Simulation summary

Task: estimate the LDA result for Ge<sub>2</sub>N<sub>2</sub>O (Cmc2<sub>1</sub>) (remark: doubtful: it includes the strain energy of another functional's geometry).
Answer: ΔH<sub>f</sub> -0.79 eV/atom

Q: What does GGA-PBE give for TiWO5 (I4mm)?
A: The ΔH<sub>f</sub> is -2.41 eV/atom.

Task: estimate the PET-OMAD-S (machine-learned potential) result for A15 Nb<sub>3</sub>Pb.
Answer: ΔH<sub>f</sub> 0.08 eV/atom
As measured, it has a formation enthalpy of -41.6 kJ/mol (high-temperature direct synthesis calorimetry).

Task: estimate the GGA-PBE result for the sodium lanthanum zirconium oxide NaLaZr<sub>2</sub>O<sub>6</sub> (Fm-3m).
Answer: ΔH<sub>f</sub> -3.08 eV/atom

Task: estimate the GGA-PBE result for the sodium tantalum nitride NaTaN<sub>2</sub> (R-3m).
Answer: ΔH<sub>f</sub> -0.67 eV/atom

Task: estimate the revPBE result for the indium gallium aluminum nitride In<sub>4</sub>GaAlN<sub>6</sub> (Cm).
Answer: ΔH<sub>f</sub> -0.24 eV/atom

Q: What does GGA-PBEsol give for the bismuth iron aluminum oxide Bi<sub>2</sub>FeAlO<sub>6</sub> (R3)?
A: The ΔH<sub>f</sub> is -1.67 eV/atom.

Task: estimate the GGA-PBEsol result for Pb3ZrTi2O9 (P4mm).
Answer: ΔH<sub>f</sub> -2.46 eV/atom

Task: estimate the rev-vdW-DF2 result for Ta<sub>4</sub>Pb<sub>4</sub>C<sub>5</sub>Ge<sub>3</sub> (P3m1).
Answer: ΔH<sub>f</sub> 0.82 eV/atom

Task: estimate the GGA-PBE result for intermetallic Ta<sub>2</sub>ZnSn (Pmmm).
Answer: ΔH<sub>f</sub> 0.16 eV/atom

Task: estimate the SevenNet-l3i5 (machine-learned potential) result for the barium lead tin oxide BaPbSn<sub>2</sub>O<sub>6</sub> (Amm2).
Answer: ΔH<sub>f</sub> -1.77 eV/atom

Q: What does GGA-PBEsol give for intermetallic Fe<sub>3</sub>Co<sub>2</sub>Pt (P4/mmm)?
A: The ΔH<sub>f</sub> is -0.06 eV/atom.

Task: estimate the GGA-PBE result for Li2Sb2O3Te3 (R3) (remark: doubtful: it includes the strain energy of another functional's geometry).
Answer: ΔH<sub>f</sub> -0.84 eV/atom

Q: What does GGA-PBE give for Sr2RuNbO6 (P4/mmm) (remark: doubtful: it includes the strain energy of another functional's geometry)?
A: The ΔH<sub>f</sub> is -2.38 eV/atom.

Task: estimate the r2SCAN+rVV10 result for intermetallic Ag<sub>3</sub>Cd<sub>3</sub>Sn<sub>2</sub> (Pmm2) (remark: doubtful: it includes the strain energy of another functional's geometry).
Answer: ΔH<sub>f</sub> 0.07 eV/atom

Task: estimate the GGA-PBE result for CdZn3S2Se2 (P3m1).
Answer: ΔH<sub>f</sub> -0.68 eV/atom

Q: What does GGA-PBEsol give for orthorhombic indium monosulfide (Pnnm) (input structure in space group P21/c)?
A: The ΔH<sub>f</sub> is -0.55 eV/atom.
In experiments on it, the formation enthalpy is -138.1 kJ/mol, or -0.7157 eV/atom (298.15 K).

Q: What does GGA-PBE give for the zirconium tin sulfide ZrSnS<sub>4</sub> (P-4m2) (remark: doubtful: it includes the strain energy of another functional's geometry)?
A: The ΔH<sub>f</sub> is -0.76 eV/atom.

Task: estimate the LDA result for Ge<sub>3</sub>C (P6<sub>3</sub>mc).
Answer: ΔH<sub>f</sub> 0.57 eV/atom

Q: What does optB88-vdW give for the scandium yttrium aluminum oxide ScYAl<sub>2</sub>O<sub>6</sub> (P-3m1)?
A: The ΔH<sub>f</sub> is -3.59 eV/atom.

Q: What does LDA give for Sr2HfTiO6 (Amm2)?
A: The ΔH<sub>f</sub> is -3.66 eV/atom.

Q: What does PET-OMAD-S (machine-learned potential) give for MoGeSi (Pmc21)?
A: The ΔH<sub>f</sub> is -0.39 eV/atom.

Q: What does GGA-PBEsol give for intermetallic AuCoIn<sub>2</sub>Sn<sub>6</sub> (C2)?
A: The ΔH<sub>f</sub> is -0.12 eV/atom.

Q: What does WC give for Pd8Ge3Si (Pmm2) (remark: doubtful: it includes the strain energy of another functional's geometry)?
A: The ΔH<sub>f</sub> is -0.46 eV/atom.

Q: What does MACE-MPA-0 (machine-learned potential) give for WTaSe<sub>2</sub>Te<sub>2</sub> (P3m1) (remark: doubtful: it includes the strain energy of another functional's geometry)?
A: The ΔH<sub>f</sub> is -0.41 eV/atom.

Q: What does PBE+D3(BJ) give for Bi2SbTe3 (P3m1)?
A: The ΔH<sub>f</sub> is -0.15 eV/atom.

Q: What does SevenNet-l3i5 (machine-learned potential) give for the copper zinc oxide CuZn<sub>3</sub>O<sub>4</sub> (Cm)?
A: The ΔH<sub>f</sub> is -1.13 eV/atom.

Q: What does GGA-PBEsol give for intermetallic LiCaPb<sub>2</sub> (F-43m)?
A: The ΔH<sub>f</sub> is -0.28 eV/atom.

Q: What does PET-OMat-S+D3(BJ) (machine-learned potential) give for HgBe<sub>3</sub>S<sub>3</sub>Se (P3m1)?
A: The ΔH<sub>f</sub> is -0.72 eV/atom.

Task: estimate the r²SCAN result for CdHgZnTe3 (Imm2).
Answer: ΔH<sub>f</sub> -0.43 eV/atom

Task: estimate the r²SCAN result for Ca2TiSnO6 (P4/mmm) (remark: doubtful: it includes the strain energy of another functional's geometry).
Answer: ΔH<sub>f</sub> -2.85 eV/atom

Task: estimate the SevenNet-0 (machine-learned potential) result for HgPbSSe (Pmm2).
Answer: ΔH<sub>f</sub> -0.28 eV/atom